DFT results

When ordered Sr₁.₅Ca₁.₅Zn in Pmma, #51 (superlattice with 2/2 periodicity) is calculated with r2SCAN meta-GGA, the average volume per atom is 37.6 Å³/atom.
We ran DFT (PBEsol) on MgFePt₂ in Pmmm, #47 and found that its average volume per atom is 14.4 Å³/atom.
When La₂Rh₂B₂CN in P4mm, #99 (superlattice with 1/1 periodicity) is calculated with rev-vdW-DF2, the average volume per atom is 14.3 Å³/atom.
We ran WC on rutile-type CaBr₂ in P4₂/mnm, #136 and found that its average volume per atom is 33.1 Å³/atom. As measured, CaBr2 (Pnnm) has a volume of 32.74 Å³/atom (diffraction).
When RuO₂ in P4₂/mnm, #136 is calculated with SCAN, the average volume per atom is 10.4 Å³/atom. When it is measured, the volume is 10.45 Å³/atom (diffraction).
When Hf₃Zr₃PtPd in R3, #146 (superlattice with 1/1 periodicity) is calculated with HSE06 hybrid DFT, the average volume per atom is 20.0 Å³/atom.
When TiFeIrAl in F-43m, #216 is calculated with PET-OMat-S (machine-learned potential), the average volume per atom is 13.4 Å³/atom.
When MgCdGe2P4 in R3m (2 + 2 superlattice) is calculated with PET-MAD-S 1.6 (machine-learned potential), the average volume per atom is 22.9 Å³/atom.
We ran PET-OMAD-S (machine-learned potential) on Ag₂AuSn in P3m1, #156 and found that its average volume per atom is 18.8 Å³/atom.
We ran HSE06 hybrid DFT on ZnSiAsP in P-4, #81 (superlattice with 2/2 periodicity) and found that its average volume per atom is 20.3 Å³/atom.
When MnVRh₂ in P4/mmm, #123 (superlattice with 4/4 periodicity) is calculated with DFT (PBEsol), the average volume per atom is 13.1 Å³/atom.
We ran rMS-RPBEl on Gd₂MoO₂ in I4/mmm, #139 and found that its average volume per atom is 19.9 Å³/atom.
We ran MACE-MPA-0 (machine-learned potential) on CuAgSc₂S₄ in P222₁, #17 (superlattice with 2/2 periodicity) and found that its average volume per atom is 23.0 Å³/atom.
When Mn10FeCo in Cmmm (1 + 1 superlattice) is calculated with MEAM (force field), the average volume per atom is 12.2 Å³/atom.
We ran PET-OMAD-S (machine-learned potential) on KAlSb in C2/m, #12 and found that its average volume per atom is 32.1 Å³/atom.
When Hf₂Sc₄CuAu in Pmmm, #47 (superlattice with 1/1 periodicity) is calculated with PET-OMat-S (machine-learned potential), the average volume per atom is 20.8 Å³/atom.